Measurements on NiFe (tetrataenite, P4/mmm) find a density of 8.275 g/cm³ (calculated from cell). GGA-PBE predicts that NiFe (Pm-3m) has a theoretical density of 8.200 g cm⁻³, a mean nearest-neighbour distance of 2.470 Å, a lattice parameter a of 2.852 Å and a shortest Ni–X distance (X any atom) of 2.470 Å. When unstrained Ge2N2O (Cmc21) is measured, the volume is 13.68 Å³/atom (diffraction). vdW-DF-C09 gives Ge$_{2}$N$_{2}$O (Cmc2$_{1}$) (-0.5% uniaxial strain along [001]) a cell volume per atom of 13.5 Å^3/atom. LDA gives AlInO$_{3}$ (R3c) a lowest ω$_{opt}$(Γ) (< 0 if imaginary) of 149.4 1/cm. GGA-PBE predicts that K2SiO3 (C2/c) (remark: doubtful) has a harmonic mean of the directional hole effective masses of 3.608 m_0. vdW-DF-C09 predicts that K2WAgBr6 (Fm-3m) has a cell volume per atom of 29.1 Å^3/atom. GGA-PBEsol predicts that ordered Ga$_{0.5}$Al$_{0.5}$P (P$\bar{4}$m2) (remark: without LO-TO splitting) has a highest optical phonon frequency at Γ of 434 1/cm. PET-OMat-S (machine-learned potential) predicts that LiFeS$_{2}$ (C2/m) (+3% biaxial strain in the (001) plane) has a cell volume per atom of 14.7 Å^3/atom. Experiment gives YMn6Ge6 (P6/mmm) an ordered moment of 1.98 μB (for Mn, 2 K, neutron diffraction). GGA-PBE predicts that YMn6Ge6 (P6/mmm) has a largest local spin magnetic moment μ$_{spin}$ of 2.110 μB. GGA-PBEsol gives BaPbZr$_{2}$O$_{6}$ (Pmm2) (remark: without LO-TO splitting) a highest optical phonon frequency at Γ of 708 1/cm. Experiment gives Si0.5Ge0.5 (diamond-type random alloy, Fd-3m) a highest zone-centre phonon of 490 cm⁻¹ (film, 300 K, Raman scattering). GGA-PBEsol gives ordered Si$_{0.5}$Ge$_{0.5}$ (Pmma) (-2.4% uniaxial strain along [001]) (remark: without LO-TO splitting) a highest optical phonon frequency at Γ of 486 1/cm. In experiments on BP (F-43m), the static permittivity is 11. r²SCAN predicts that c-boron phosphide has a static k value of 8.8. When TiN (Fm-3m) is measured, the C44 is 163 GPa (cubic), the Poisson's ratio is 0.25, the longitudinal speed of sound is 9.4 km/s (Brillouin scattering), the transverse speed of sound is 5.72 km/s (Brillouin scattering) and the Debye temperature is 636 K (rock-salt (B1)). LDA predicts that rocksalt titanium nitride (Fm$\bar{3}$m) has an elastic modulus C$_{44}$ of 183.0 GPa, a Poisson's ratio (Voigt–Reuss–Hill average) of 0.227, a longitudinal wave speed c$_{L}$ in a polycrystal of 10.43 km s⁻¹, a transverse wave speed c$_{T}$ in a polycrystalline solid of 6.200 km s⁻¹ and a Debye temperature derived from elastic moduli of 979.9 K.